## LiAgS (lithium silver sulfide) (F4̄3m), at the lattice parameters of LiAgSe
r2SCAN meta-GGA results
average nearest-neighbor distance: 2.692 angstrom
average nearest-neighbor distance at the 8-coordinate S site: 2.692 angstrom

## Ta₂W₃C₅ (tantalum tungsten carbide) (Amm2)
r2SCAN meta-GGA results
unit-cell parameter a: 2.848 angstrom
unit-cell edge length b: 14.82 angstrom
c: 5.129 angstrom
volumetric mass density: 14.94 g/cm^3
average nearest-neighbor distance: 2.211 angstrom

## Sn₄Te₅ (tin telluride) (I4/m)
r2SCAN meta-GGA results
average volume per atom: 33.0 Å³ per atom

## Cd₃Hg₂Se₃Te₂ (Cm)
HSE06 hybrid DFT results
average volume per atom: 31.5 Å³ per atom

## AsCaNNi (P4/nmm)
PET-OMat-S (machine-learned potential) results
average volume per atom: 15.2 Å³ per atom

## Ba₂GdTaO₆ (barium gadolinium tantalum oxide) (Fm3̄m)
HSE06 hybrid DFT results
maximum local spin moment: 6.909 μB

## Cd₂MnSe₃ (cadmium manganese selenide) (P6₃mc)
r2SCAN meta-GGA results
remark: not the ground state
net magnetization: 0.83 μB per atom

## Al3B2As5 (R3m)
GGA-PBEsol results
remark: doubtful: the k-mesh, or the interpolation on it, may be too coarse
c-axis lattice thermal conductivity at 300 K: 20.68 W/m·K

## Hf2TaNbSiGe (C2/c)
r2SCAN meta-GGA results
E_f: -0.69 eV per atom

## CsRbZnTe (I-4m2)
r2SCAN meta-GGA results
average electronic part of the relative permittivity: 5.751
orientationally averaged refractive index in the long-wavelength limit: 2.398
birefringence Δn (ne − no): 0.000

## La-Y-Bi compound LaYBi₂ (R3̄m), biaxially strained by -0.5% in the (101̄0) plane
MACE-MPA-0 (machine-learned potential) results
average volume per atom: 34.2 Å³ per atom

## S₅SeSr₆ (C2/m)
r²SCAN+D3(BJ)-ATM results
E_f: -2.53 eV per atom

## Cu2GeTe3 (Imm2)
r²SCAN+SOC results
electronic DOS in a window of about ±0.2 eV centered on the Fermi energy: 0.144 states/eV per atom

## Rb₂PbCd₂Te₄ (rubidium lead cadmium telluride) (C2/m)
PET-MAD-S 1.6 (machine-learned potential) results
compression modulus: 19 GPa

## NiSb₂ (nickel antimonide) (Fm3̄m)
RPA@r²SCAN results
E_f: -0.04 eV per atom
experiment: NiSb2 (ε, Pnnm): formation enthalpy -74.1 kJ/mol

## CaMn2P2 (P-3m1), +1.5% uniaxial strain along [0001]
r2SCAN meta-GGA results
unit-cell parameter a: 3.873 angstrom
c: 6.910 angstrom
volumetric mass density: 3.921 g/cm^3
average nearest-neighbor distance: 2.472 angstrom
d_min(Mn–first shell): 2.356 angstrom
longest Mn–X distance (X = first-shell neighbor): 2.358 angstrom
experiment: unstrained CaMn2P2 (P-3m1): a = 4.096, c = 6.848 Å (X-ray diffraction)

## MgTi₄InN₂ (magnesium titanium indium nitride) (P6̄m2)
rVV10 results
electronic DOS in a window of about ±0.2 eV centered on the Fermi energy: 0.603 states/eV per atom

## RbTlS₂ (rubidium thallium sulfide) (P6̄m2)
TPSSh results
calculated min. direct gap: 2.437 eV

## RbSr₂TlI₆ (rubidium strontium thallium iodide) (R3)
GGA-PBEsol results
average electronic part of the relative permittivity: 3.608
orientationally averaged refractive index in the long-wavelength limit: 1.899
birefringence Δn (ne − no): -0.025

## AcRhH6 (R-3m), -1% biaxial strain in the (0001) plane
sX-LDA results
calculated min. direct gap: 2.835 eV
total energy per atom referenced to zero strain: 1.135 meV/atom
half-trace of the in-plane stress tensor (compression negative): -1.654 GPa

## Ge3STe2 (Cm)
r²SCAN+rVV10 results
remark: doubtful
hole effective mass mh* harmonically averaged over directions: 0.214 mₑ

## rhombohedral BiFeO₃, biaxially strained by -2% in the (101̄0) plane
AM05 results
maximum local spin moment: 3.611 μB
experiment: unstrained BiFeO3 (R3c): ordered moment 3.75 μB (for Fe)

## ScBiO3 (Cc)
DFT-LDA results
remark: doubtful: it includes the strain energy of another functional's geometry
E_f: -2.68 eV per atom

## ScLu₂AlO₆ (scandium lutetium aluminum oxide) (C2/m)
r2SCAN meta-GGA results
E_f: -3.68 eV per atom